Computed values

a (11-20)-oriented anti-CdCl2-type Cs2O surface (thickness t = 10.3 Å) was studied in PBEsol, where its computed band gap equals 0.83 eV. Measurements on bulk Cs2O (R-3m) find an optical gap of 1.65 eV (an indirect edge, at 4.2 K, by optical absorption).
Within PBEsol, the (11-20) surface of ferroelectric LiTaO3 (space group R3c) (10.3 Å film) is found to have a computed lowest direct band-gap energy E_dir of 3.460 eV. When bulk LiTaO3 (R3c) is measured, the smallest direct gap is 4.9 eV (298 K).
Within PBE, Ag2ScNaAs2 (space group No. 189) is found to have an a-axis length of 6.982 angstrom, a lattice parameter c of 8.575 angstrom, a theoretical density of 5.965 g/cm³, an avg. NN distance r_NN of 2.756 angstrom and a mean interatomic distance between arsenic and its 9 nearest neighbouring atoms of 2.868 angstrom.
A sheet of MoSSe (space group P-3m1) (5 layers) was studied in PBE0@PBE, where its computed band gap equals 1.35 eV. As measured, MoSSe (P3m1) has an optical gap of 1.68 eV (film, 1 layer, photoluminescence).
a (1 0 0)-oriented NiPtGe surface (space group No. 59) (thickness t = 7.0 Å) was studied in r2SCAN, where its electronic DOS in a window of about ±0.2 eV centered on the Fermi energy equals 0.657 states/eV per atom.
Within LDA, the neutral V_Zn defect (site 4 of 4) in Zn2CdMgO4 (space group No. 156) (48-atom host supercell) (remark: doubtful: the moment doesn't fit the electron count, so bands are partly filled on this k-mesh) is found to have a computed largest gap near E_F of 0.299 eV and a computed energy gap between occupied and unoccupied states of 0.000 eV.
The S_N defect (next to 1 Hf and 5 Zr) in Zr3HfC2N2 (space group No. 8) (25% S substitution) was studied in SCAN, where its electronic DOS in a window of about ±0.4 eV centered on the Fermi energy equals 0.283 states/eV per atom.
The Sn_In defect in a sheet of InBiS3 (1 out of 7) was studied in PBEsol (remark: doubtful), where its valence band maximum below the vacuum level equals 5.23 eV.
Within PET-OMAD-S (machine-learned potential), Bi2Te3-type In2Te3 (remark: doubtful: it includes the strain energy of another functional's geometry) is found to have a formation energy from the elements of -0.25 eV/atom. Experimentally, In2Te3 (ZnS type, F-43m) has a formation enthalpy of -199 kJ/mol (298 K).
Within PBEsol, a (11-20)-oriented MgCaGe2Si2 surface (space group No. 160) (thickness t = 7.7 Å) is found to have an EA of 3.95 eV.
Sc2InGaO6 (space group R3) was studied in PBEsol, where its computed largest gap near E_F equals 3.263 eV and its computed energy gap between occupied and unoccupied states equals 3.263 eV.
a (0 0 1)-oriented rock-salt PbSe surface (space group No. 225) (thickness t = 12.4 Å) was studied in SCAN, where its EA equals 3.40 eV. In the lab, PbSe (Fm-3m) shows an electron affinity of 4.2 eV.
Within r2SCAN, a (0 1 0)-oriented ferroelectric NaNO2 surface (thickness t = 11.0 Å) (remark: doubtful: it includes the strain energy of another functional's geometry) is found to have a γ_surf of 0.40 J/m^2.
The neutral V_In defect in ordered In0.25Al0.75As (space group No. 160) (32-atom host supercell, chemical potentials taken from the elemental phases) was studied in PET-OMat-S+D3(BJ) (machine-learned potential), where its E_f equals 2.80 eV.
Within MACE-MPA-0 (machine-learned potential), Mo2WTa (space group No. 35) is found to have a formation energy from the elements of -0.07 eV/atom.
The Y_Sc defect in rock-salt ScP (1 out of 16) was studied in PBEsol, where its energy of substitution equals -0.03 eV.